DFT results

Al2GaN4Y (space group #111), -1% uniaxial strain along [001]; LDA; computed minimum direct energy gap: 2.595 eV
CoIr2Si6 (space group #164), on the lattice of CoNi2Si6; PBEsol; mean nearest-neighbour distance: 2.265 Å; average of the 8 shortest interatomic distances from the Ir site: 2.355 Å
GeO4Ti (space group #216); PBE; static dielectric constant: 5
beta-GaHO2 (space group #31), +2% biaxial strain in the (001) plane, other dimensions held; HSE06@PBE; computed E_gap: 4.6 eV; vs experiment: GaHO2 (α, orthorhombic, Pnma): optical gap = 5.27 eV (direct allowed, sol-gel film on quartz annealed at 300 C, UV-VIS absorption)
InAl7N8 (space group P3m1), on the lattice of GaAl7N8; LAK; CBM effective mass: 0.69 m₀
AlAs3P2Sb4 (space group #119), on the lattice of In4AlP2As3; r2SCAN; DOS near EF (about ±0.2 eV): 0.421 states/eV per atom
ordered SnS1.25Se0.75 (space group #8), -1.6% biaxial strain in the (001) plane; PBEsol; longest Sn bond length in the first coordination shell: 2.693 Å; strain perpendicular to the (001) plane: 0.687 %
Hf3ZrN4 (space group I4/mmm); PET-OMat-S (machine-learned potential); formation energy from the elements: -1.8 eV atom⁻¹
Al2PAs (space group R3m); LDA; formation energy from the elements: -0.5 eV atom⁻¹
AlHf (space group #187), -2% uniaxial strain along [1-100]; MS2; DOS near EF (about ±0.2 eV): 1.019 states/eV per atom; mean carrier speed at the Fermi energy: 3.883 10⁵ m/s
AgCaCoF6 (space group #163); r2SCAN; computed gap between occupied and unoccupied bands at the sampled k-points (may overestimate the band gap, reported as 0 below 0.1 eV): 0.00 eV
KO6TiZr2 (space group #123); MACE-MPA-0 (machine-learned potential) (remark: without LO-TO splitting); highest Γ-point phonon frequency: 816 1/cm
AgInSe2 (space group #156); PBE; atomic volume: 30 A^3/atom; vs experiment: AgInSe2 (I-42d): volume = 27.00 Å³/atom (diffraction)
Au2BC2 (space group #139); PBE; formation energy from the elements: 1.1 eV atom⁻¹
Ba2NbO6Ti (space group #123); MACE-MPA-0 (machine-learned potential); Hill-averaged shear modulus GH: 87.56 GPa; Young's modulus (Voigt–Reuss–Hill average): 221.7 GPa; elastic stiffness coefficient c11: 285.6 GPa; elastic stiffness coefficient c12: 96.82 GPa; elastic stiffness coefficient c13: 98.70 GPa; elastic stiffness coefficient c33: 263.2 GPa
ClInO, two-dimensional crystal, +1.2% biaxial strain in its plane; GLLB-SC; computed E_gap: 4.6 eV
AuCuSn8 (space group #21); PW91; atomic volume: 26 A^3/atom
PtSe4Ta (space group #12), at 1 GPa; PBE+D3(BJ); longest Ta bond length in the first coordination shell: 2.593 Å; relative volume variation: -2.365 %
Mg2O3Zn (space group #164); PBE; hole eff. mass (directional harmonic avg.): 1.073 m₀
BeCdSeTe (space group #156); PBEsol; bulk elastic modulus: 54 GPa
PtSe2, two-dimensional crystal, +2.4% biaxial strain in its plane; PBE; E_vac − E_VBM: 5.7 eV
Co2Pd3Si10 (space group I4/mmm), +0.8% biaxial strain in the (001) plane; r2SCAN; computed E_gap: 0.0 eV
ordered Mg0.6Zn0.4O (space group #166), -1.5% biaxial strain in the (0001) plane; PBE; unit cell dimension a: 2.986 Å; length of lattice vector c: 37.38 Å; ρ_calc: 4.897 g/cm³; mean nearest-neighbour distance: 2.119 Å; distance from oxygen to the closest atom in its first coordination shell: 2.102 Å; longest O bond length in the first coordination shell: 2.153 Å
ordered TaAs0.5P0.5 (space group #44), -2% biaxial strain in the (001) plane; r2SCAN; atomic volume: 16 A^3/atom
BGaP2 (space group #160); PW91; computed E_gap: 0.5 eV
V2Mo2O11 (space group R-3m), -1% uniaxial strain along [0001]; r²SCAN+D3(BJ)-ATM; CBM effective mass: 0.69 m₀
Ag4In (space group #187); PBEsol; unit cell dimension a: 2.987 Å; length of lattice vector c: 23.17 Å; ρ_calc: 10.13 g/cm³; mean nearest-neighbour distance: 2.876 Å; distance from silver to the closest atom in its first coordination shell: 2.841 Å; longest Ag bond length in the first coordination shell: 2.987 Å
2H-CSi (space group #186), +2% biaxial strain in the (11-20) plane; LDA; E(ε) − E(0): 14.29 meV atom⁻¹; average in-plane stress (σxx + σyy)/2 (tensile > 0): 11.00 GPa
Cs2SrV4O12 (space group P4/mmm), at 1.5 GPa; GLLB-SC; computed E_gap: 4.4 eV
O6Si2Zr (space group #5); PET-OMAD-S (machine-learned potential); atomic volume: 16 A^3/atom
NbS2Se6W3 (space group #8); PBE+D3(BJ); atomic volume: 19 A^3/atom
O4Sn3Zn (space group #160); rev-vdW-DF2; hole eff. mass (directional harmonic avg.): 1.565 m₀